{"formula": "Ag₂GaBTe₂Se₂", "sg": "C2, No. 5", "xc": "r2SCAN", "remark": "doubtful", "mean electronic relative permittivity": 9.034, "long-wavelength refractive index (mean over directions)": 3.006}
{"formula": "CsYIn2BrCl5", "sg": "P1", "xc": "PBEsol", "mean electronic relative permittivity": 3.530, "long-wavelength refractive index (mean over directions)": 1.879}
{"formula": "tetragonal silver gallium sulfide", "case": "-4.5% equibiaxial strain in (001), other strain components zero", "xc": "r2SCAN", "mean electronic relative permittivity": 6.366, "long-wavelength refractive index (mean over directions)": 2.523, "experimental value": "unstrained AgGaS2 (I-42d): electronic permittivity = 5.7 (optical reflectivity); unstrained AgGaS2 (chalcopyrite, I-42d): refractive index = 2.4 (mid-infrared)"}
{"formula": "Ag₃CuS₂", "sg": "R3̄m, No. 166", "xc": "r2SCAN", "mean electronic relative permittivity": 5.799, "long-wavelength refractive index (mean over directions)": 2.408}
{"formula": "Pt₄I₃Br₅", "sg": "P1, No. 1", "xc": "PBEsol", "remark": "doubtful", "mean electronic relative permittivity": 9.369, "long-wavelength refractive index (mean over directions)": 3.061}
{"formula": "K₂PdS₂", "sg": "Cmc2₁, No. 36", "xc": "r2SCAN+D3(BJ)-ATM", "mean electronic relative permittivity": 5.048, "long-wavelength refractive index (mean over directions)": 2.247}
{"formula": "magnesium orthosilicate", "sg": "Cmc2₁, No. 36", "case": "under 15 GPa pressure", "xc": "r2SCAN+D3(BJ)", "mean electronic relative permittivity": 3.041, "long-wavelength refractive index (mean over directions)": 1.744, "experimental value": "Mg2SiO4 (forsterite) at ambient pressure: refractive index = 1.67 (at 589 nm, single value for birefringent crystal)"}
{"formula": "Ag2Al2SSe3", "sg": "C2", "case": "+2.4% uniaxial strain along [100]", "xc": "PBEsol", "remark": "doubtful", "mean electronic relative permittivity": 7.088, "long-wavelength refractive index (mean over directions)": 2.662}
{"formula": "KAgTl2O2", "sg": "Cm", "case": "on the lattice of KNaTl2O2", "xc": "PBEsol", "remark": "doubtful", "mean electronic relative permittivity": 7.833, "long-wavelength refractive index (mean over directions)": 2.799}
{"formula": "CaY₂O₄", "sg": "Fd3̄m, No. 227", "xc": "LDA", "mean electronic relative permittivity": 3.770, "long-wavelength refractive index (mean over directions)": 1.942, "birefringence (extraordinary less ordinary index)": 0.000}
{"formula": "SiGeN2", "sg": "Pmn21", "xc": "LDA", "mean electronic relative permittivity": 5.677, "long-wavelength refractive index (mean over directions)": 2.383}
{"formula": "antimony trioxide", "sg": "P2₁/c, No. 14", "xc": "PBEsol", "mean electronic relative permittivity": 5.637, "long-wavelength refractive index (mean over directions)": 2.374, "experimental value": "Sb2O3 (valentinite): refractive index = 2.35 (at 589 nm, anisotropic crystal)"}